With revPBE, we obtain for trigonal BaAlSiH (P3m1, no. 156) (under biaxial strain of -1% in the (0001) plane) a hole mass (harmonic mean over directions) of 0.575 m_e, an energy relative to the unstrained cell of 2.041 meV/atom and a mean in-plane stress, positive in tension of -1.386 GPa. With LDA, we obtain for trigonal lithium thiogallate (P3m1, no. 156) a bulk modulus of 48 GPa. Calculations on monoclinic LaLuTaNbO8 (P2, no. 3) with MS2 yield a calculated band gap of 3.8 eV. Calculations on monoclinic TaNb3C2N2 (C2/m, no. 12) with PBE yield a formation energy of -0.8 eV/atom. Calculations on 2H-aluminum nitride with GW (G₀W₀@LDA) yield a calculated smallest direct gap of 5.853 eV. When it is measured, the band gap is 6.2 eV (wurtzite, 298 K). Calculations on rhombohedral Co2PtNi2 intermetallic (R3m, no. 160) with r2SCAN yield a density of states within about 0.2 eV of the Fermi level of 1.023 states/eV per atom, a spin polarisation near the Fermi level of -73.66 % and a largest spin moment on one atom of 1.986 μB. With EAM (force field), we obtain for monoclinic CoFe intermetallic (C2/m, no. 12) a volume of 11 Å³/atom. As measured, CoFe (Pm-3m) has a volume of 11.66 Å³/atom (diffraction). With PBEsol, we obtain for rhombohedral ordered AlP0.5As0.5 (R3m, no. 160) an elastic constant C13 of 42.20 GPa, an elastic constant C33 of 153.3 GPa, an elastic constant C44 of 37.42 GPa, a Poisson's ratio (Hill average) of 0.273, a Vickers hardness (empirical estimate) of 6.415 GPa and a longitudinal speed of sound in a polycrystal of 6.659 km/s. Calculations on Hf5CN4 (R-3m) with RPBE yield a volume of 12 Å³/atom. Calculations on triclinic YTaBr2Cl6 (P1, no. 1) (uniaxial strain ε = -0.5% along [001]) with PET-MAD-S 1.6+D3(BJ) (machine-learned potential) yield a volume of 29 Å³/atom. Calculations on orthorhombic hafnium germanate (Cmmm, no. 65) with r2SCAN yield a lowest optical phonon at the zone centre (negative if imaginary) of 138.3 cm⁻¹. Calculations on trigonal TaNb2N3 (tantalum niobium nitride) (P-3m1, no. 164) with rSCAN yield a calculated band gap of 0.0 eV. With HSE06@PBE, we obtain for trigonal Cd2PI (P3m1, no. 156) a calculated band gap of 0.8 eV. With PBE, we obtain for tetragonal Cu2GaAlTe4 (copper gallium aluminum telluride) (I-4, no. 82) (remark: doubtful) a density of 5.389 g/cm³. Calculations on monoclinic HfNbSn2Te8 (hafnium niobium tin telluride) (Cm, no. 8) with PBE+D3(BJ) yield a density of states within about 0.4 eV of the Fermi level of 0.493 states/eV per atom. Calculations on hcp silver (P63/mmc, no. 194) with r2SCAN (remark: doubtful) yield a mean Fermi velocity of 13.34 10⁵ m/s.